Calculations on Mn4CuPdNi2 (Cmmm, #65) (under an applied pressure of 10 GPa) with r2SCAN meta-GGA yield a net magnetization of 2.0 μ_B/atom.
With GGA-PBEsol, we obtain for Ti3Ag3Co2 (R-3m, #166) a volume per atom of 15 A^3/atom.
Calculations on MgZn2Cl6 (C2/m, #12) ((001) plane strained biaxially by -2.25%, remaining dimensions unchanged) with PBE0 yield a calculated band gap Eg of 6.8 eV.
Calculations on BaNa2GeSSe3 (P1) with GGA-PBEsol (remark: doubtful: it relaxed to a cell whose proportions differ from the given one's by over 8%) yield a volume per atom of 26 A^3/atom.
With r2SCAN meta-GGA, we obtain for Li3CrH6 (C2/m) a compression modulus of 41 GPa.
With r2SCAN meta-GGA, we obtain for Sr2Os4GeP3 (Amm2, #38) an electronic density of states near the Fermi level (within about 0.2 eV) of 0.378 states/eV per atom.
With GGA-PBEsol, we obtain for hafnium digermanide (P6/mmm, #191) a volume per atom of 18 A^3/atom. Experiment gives HfGe2 (Cmcm) a volume of 18.03 Å³/atom (diffraction).
With r2SCAN meta-GGA, we obtain for B1 cadmium selenide (uniaxially strained by -0.75% along [001]) a calculated band gap Eg of 0.0 eV. In experiments on unstrained CdSe (hexagonal, P63mc), the band gap is 1.74 eV.
With Hartree-Fock, we obtain for xenon (Fm-3m, #225) (under an applied pressure of 4.5 GPa) a calculated band gap Eg of 13.7 eV. When Xe (fcc, Fm-3m) at ambient pressure is measured, the band gap is 9.3 eV.
With HSE06 hybrid DFT, we obtain for Rb2GeBr2I2 (I4/mmm, #139) (under biaxial strain of +2% in the (001) plane) a unit cell dimension a of 5.647 Å, a lattice constant c of 18.31 Å, a crystal density of 3.740 g/cc, a mean NN distance of 3.129 Å, a distance from germanium to the closest atom in its first coordination shell of 2.823 Å and a maximum first-shell Ge–neighbour separation r_max of 2.991 Å.
Calculations on C2Cl3N (P21/c, #14) (under an applied pressure of 1.5 GPa) with rVV10 yield a directional harmonic mean hole mass ⟨1/mh*⟩⁻¹ of 2.552 m0.
Calculations on Ga2Al4P5As (P3m1, #156) (under biaxial strain of -4.5% in the (0001) plane) with r2SCAN meta-GGA yield a volume per atom of 19 A^3/atom.
With rev-vdW-DF2, we obtain for VSnS2Se2 (Pm, #6) (under biaxial strain of +3% in the (100) plane) a maximum first-shell Se–neighbour separation r_max of 2.723 Å and a relative change in the (100) interplanar spacing of -3.377 %.
Calculations on Co2Cu3NiAl6 (Pm, #6) (uniaxially strained by +4.5% along [001]) with MS-PBEl yield an electronic density of states near the Fermi level (within about 0.4 eV) of 0.358 states/eV per atom.
Calculations on Fe3Si4 (C2/m, #12) (in the ferromagnetic phase) with BEEF-vdW yield an electronic density of states near the Fermi level (within about 0.4 eV) of 0.727 states/eV per atom, a spin polarization ratio near the Fermi energy of -14.71 % and a maximum atom-resolved spin moment of 1.349 μ_B.
With HSE06 hybrid DFT, we obtain for SrPd2ZnAl (I-4m2, #119) an electronic density of states near the Fermi level (within about 0.2 eV) of 0.355 states/eV per atom.